Calculated properties

HSE06 predicts that the neutral point defect B_i in NbO-type molybdenum mononitride (24-atom cell) has a density of states within about 0.4 eV of the Fermi energy of 0.359 states/eV per atom.
SevenNet-0 (machine-learned potential) gives ZrWGe [Pnma] (remark: doubtful: it relaxed to a cell whose proportions differ from the given one's by over 8%) a V/N of 18 Å3/atom.
HSEsol predicts that a sheet of RhTeCl [C2/m] (3 layers) has an effective mass of electrons of 0.65 m0.
HSE06 predicts that the (100) surface of Au4Cu4In [I4/m] (12.1 Å film) (remark: doubtful: it includes the strain energy of another functional's geometry) has an E_surf of 1.0 J m⁻².
TM gives the point defect W_Sc (6-fold site) in Sc2Ir [Fd-3m] (1 in 16) a density of states within about 0.4 eV of the Fermi energy of 0.809 states/eV per atom.
r2SCAN predicts that the (001) face of MgAgCl3 [P21/m] (17.7 Å film) has a calculated Eg^dir of 3.004 eV.
HSE06 predicts that the point defect Ru_V in V3Co [Pm-3n] (1 in 24) has a density of states within about 0.4 eV of the Fermi energy of 0.581 states/eV per atom.
PBEsol predicts that the (010) face of Ir6Zn5Ge [Cmmm] (12.7 Å film) has a calculated band-gap energy of 0.0 eV.
BLYP predicts that the (11-20) face of Pb2CdSeTe2 [P3m1] (6.6 Å film) has a conduction band minimum below the vacuum level of 3.9 eV.
As measured, Sn3O4 (P21/c) has a band gap of 2.46 eV (powder, nanostructure, UV-vis diffuse reflectance). r2SCAN predicts that the point defect Co_Sn (6-fold site) in tritin tetroxide [P21/c] (1 in 12) (remark: doubtful: the moment doesn't fit the electron count, so bands are partly filled on this k-mesh) has a calculated largest eigenvalue gap in the neighborhood of the Fermi level of 0.834 eV and a calculated ε(lowest unoccupied) − ε(highest occupied) of 0.000 eV.
r2SCAN gives the point defect Se_Te (next to 6 Te) in PbTe3 [P4/nmm] (1 in 24) (remark: doubtful: the k-mesh, or the interpolation on it, may be too coarse) an a-axis lattice constant of 4.556 angstrom, a lattice constant c of 12.92 angstrom and an average bond length at the dopant site (6 nearest neighbors) of 3.125 angstrom.
Measurements on undoped GeO2 (rutile, P42/mnm) find a band gap of 4.68 eV (10 K, optical absorption). DD-r2SCANH gives In substituting for Ge in GeO2 [Pnma] (1 in 8) a calculated largest eigenvalue gap in the neighborhood of the Fermi level of 2.991 eV, a net spin magnetic moment per cell of 1 μ_B and a maximum local spin moment of 0.746 μ_B.
r2SCAN predicts that the (001) surface of MgAu6Zn5 [Immm] (13.1 Å film) has a ⟨dNN⟩ of 2.704 angstrom, a film thickness measured between the outermost atomic centers of 11.16 angstrom and a shortest interatomic contact of 2.678 angstrom.
r2SCAN predicts that NbWMo3 [I4mm] has an a-axis lattice constant of 3.178 angstrom, a lattice constant c of 15.97 angstrom, a density of 11.62 g/cm^3, a ⟨dNN⟩ of 2.735 angstrom and a shortest interatomic contact of 2.722 angstrom.
As measured, CaAlSi (P-6m2) has a band gap of 0 eV (a metal, no gap). r2SCAN predicts that CaAlSi [I41md] has a calculated band-gap energy of 0.0 eV.
HSE06 gives Mg2Hg2Pb3GeAs8 [C2] (remark: doubtful: it includes the strain energy of another functional's geometry) an enthalpy of mixing ΔH_mix from the I-4 end members MgHgPb2As4 and MgHgGe2As4 of 9.093 meV/atom.